copper oxide (CuO) in P6₃mc, No. 186 by SevenNet-l3i5 (machine-learned potential) => second-order elastic constant C44 7.48 GPa, Poisson's ratio (Voigt–Reuss–Hill average) 0.484 [lab value: CuO (C2/c): Poisson's ratio 0.31 (polycrystal, measured elastic data extrapolated to full density)]